{"compound": "BaCu2InS4", "space_group": "I-42m", "method": "DFT-HSE06", "density of states within about 0.2 eV of the Fermi level [states/eV per atom]": 0.358}
{"compound": "Mg2Ba2SeS3", "space_group": "Pmm2, #25", "method": "DFT-PBEsol", "static permittivity": 14.1}
{"compound": "Al4N3P", "space_group": "P-43m, #215", "system": "biaxial ε_∥ = +1.5%, (001) plane", "method": "PET-MAD-S 1.6 (machine-learned potential)", "volume [Å³ per atom]": 12.8}
{"compound": "PdPtBa4", "space_group": "C2/m, #12", "method": "optB88-vdW", "density of states within about 0.2 eV of the Fermi level [states/eV per atom]": 0.465}
{"compound": "RuW2Ta2", "space_group": "C2/m, #12", "method": "DFT-r2SCAN", "density of states within about 0.2 eV of the Fermi level [states/eV per atom]": 0.691}
{"compound": "CaZrO3", "space_group": "R3c", "method": "rigid-ion Morse (force field)", "shear modulus (Hill average) [GPa]": 87.68, "Young's modulus (Hill average) [GPa]": 227.1, "elastic constant C11 [GPa]": 314.5, "elastic constant C12 [GPa]": 138.1, "elastic constant C13 [GPa]": 137.2, "elastic constant C33 [GPa]": 227.4, "experiment": "CaZrO3 (Pnma): Young's modulus = 180 GPa (ceramic)"}
{"compound": "Al2Rh3Fe", "space_group": "P4/mmm, #123", "system": "under uniaxial strain of +3% in the [100] direction", "method": "DFT-r2SCAN", "density of states within about 0.2 eV of the Fermi level [states/eV per atom]": 0.395, "spin polarisation near the Fermi level [%]": -41.78, "largest spin moment on one atom [μB]": 3.459, "energy relative to the unstrained cell [meV/atom]": 6.891, "uniaxial stress, positive in tension [GPa]": 4.475}
{"compound": "Mg4CdSSe4", "space_group": "I-4m2, #119", "method": "GW (G0W0@HSE06)", "calculated smallest direct gap [eV]": 3.781}
{"compound": "HfCo2Si2", "space_group": "I4/mmm, #139", "system": "biaxial ε_∥ = +2%, (110) plane", "method": "DFT-r2SCAN", "remark": "without LO-TO splitting", "top optical phonon [cm⁻¹]": 498}
{"compound": "ScMgS2", "space_group": "R-3m, #166", "method": "BEEF-vdW", "density of states within about 0.2 eV of the Fermi level [states/eV per atom]": 0.479, "mean Fermi velocity [10⁵ m/s]": 4.053, "Drude plasma energy (mean over directions) [eV]": 3.757, "Drude plasma energy (in the basal plane) [eV]": 4.242, "Drude plasma energy (along c) [eV]": 2.521, "resistivity times mean free path, ρλ (mean over directions) [10⁻¹⁶ Ω m²]": 16.04}
{"compound": "La6Sb3Se2S", "space_group": "C2/m, #12", "system": "under uniaxial strain of +3% in the [010] direction", "method": "DFT-PBEsol", "density of states within about 0.4 eV of the Fermi level [states/eV per atom]": 0.479, "energy relative to the unstrained cell [meV/atom]": 12.29, "uniaxial stress, positive in tension [GPa]": 4.083}
{"compound": "Sn2ZnBeN4", "space_group": "I-4, #82", "method": "DFT-HSE06", "calculated band gap [eV]": 1.71}
{"compound": "AlScBi2O6", "space_group": "R3, #146", "system": "biaxial ε_∥ = +0.75%, (0001) plane", "method": "N12", "calculated band gap [eV]": 3.08}
{"compound": "CuAgTi2", "space_group": "P4mm, #99", "method": "DFT-PBEsol", "volume [Å³ per atom]": 15.1}
{"compound": "AlGa5N4As2", "space_group": "P3m1, #156", "system": "at the lattice parameters of Ga5AlN4P2", "method": "DFT (LDA)", "density of states within about 0.4 eV of the Fermi level [states/eV per atom]": 0.115}
{"compound": "Ba3Ga2WO9", "space_group": "P-3m1", "method": "HISS+SOC", "calculated smallest direct gap [eV]": 4.568}
{"compound": "fluorite calcium fluoride", "method": "PET-OMat-S (machine-learned potential)", "volume [Å³ per atom]": 14.0, "experiment": "volume = 13.59 Å³/atom (diffraction)"}
{"compound": "Y4Ba3O9", "space_group": "R-3, #148", "method": "DFT (LDA)", "volume [Å³ per atom]": 16.3}
{"compound": "GaTiZr4", "space_group": "P4/mmm, #123", "method": "DFT-r2SCAN", "resistivity from phonons at 300 K (in the basal plane) [μΩ cm]": 56.85, "resistivity from phonons at 300 K (along c) [μΩ cm]": 130.2, "electron-phonon coupling constant λ": 1.174, "electrons' mean free path at 300 K [nm]": 2.035}
{"compound": "TiSiO4 (titanium orthosilicate)", "space_group": "I41/a, #88", "method": "SevenNet-0 (machine-learned potential)", "lowest optical phonon at the zone centre (negative if imaginary) [cm⁻¹]": 173.9}
{"compound": "Li2ZrCl6 (lithium zirconium chloride)", "space_group": "R-3, #148", "method": "rev-vdW-DF2", "elastic constant C33 [GPa]": 27.94, "elastic constant C44 [GPa]": 6.47, "Poisson's ratio (Hill average)": 0.250}
{"compound": "Ti4Ag", "space_group": "I4/mmm, #139", "method": "r²SCAN-L", "volume [Å³ per atom]": 17.2}
{"compound": "WAlN3", "space_group": "P21/m, #11", "method": "DFT-HSE06", "calculated band gap [eV]": 2.59}
{"compound": "SrCaLa4In2N2", "space_group": "I4/mmm", "system": "+3.6% uniaxial strain along [110], other dimensions held", "method": "DFT-PBEsol", "energy relative to the unstrained cell [meV/atom]": 12.19, "uniaxial stress, positive in tension [GPa]": 4.027}